Calculated properties

formula & space group & lab value & functional & remark & bulk modulus B [GPa] \\
\hline
Cs2Mn4Se3S & Amm2, No. 38 & - & DFT (PBEsol) & not the ground state & 62 \\
MgCd2Ir2Ag & I4mm, No. 107 & - & DFT (PBEsol) & - & 138 \\
Ba2SrCaSb2 & P-4m2, No. 115 & - & HISS & - & 27 \\
SrAuNiZn & R3m & - & MACE-MPA-0 (machine-learned potential) & - & 51 \\
Li4Sn2Se3STe2 & P1, No. 1 & - & DFT (PBEsol) & - & 26 \\
Ca6SeTe5 & C2/m, No. 12 & - & DFT (PBEsol) & - & 42 \\
Rh5Co & P4/mmm, No. 123 & - & DFT (PBEsol) & - & 278 \\
RhPt2Si & C2/m, No. 12 & - & DFT (PBEsol) & - & 247 \\
Cs3RbNa2Sb2 & P3m1, No. 156 & - & PET-OMAD-S (machine-learned potential) & - & 12 \\
La2PtAu & Amm2, No. 38 & - & PET-MAD-S 1.6 (machine-learned potential) & - & 70 \\
Sr3Sc2Ag2O5Se2 & I4/mmm & - & DFT (PBEsol) & - & 91 \\
In2ZnSnN4 & Pm, No. 6 & - & DFT (PBEsol) & - & 137 \\
Mg2Ti4CN & P-3m1, No. 164 & - & DFT (PBEsol) & - & 107 \\
BaNi & P6_3/mmc, No. 194 & - & DFT (PBEsol) & - & 42 \\
dimolybdenum boride & P-31m, No. 162 & Mo2B (I4/mcm): bulk modulus 310 GPa (powder, XRD in a diamond anvil cell to 40 GPa) & HSE06 hybrid DFT & - & 280 \\
AlLa2 & P4/mmm & - & MACE-MPA-0 (machine-learned potential) & - & 41 \\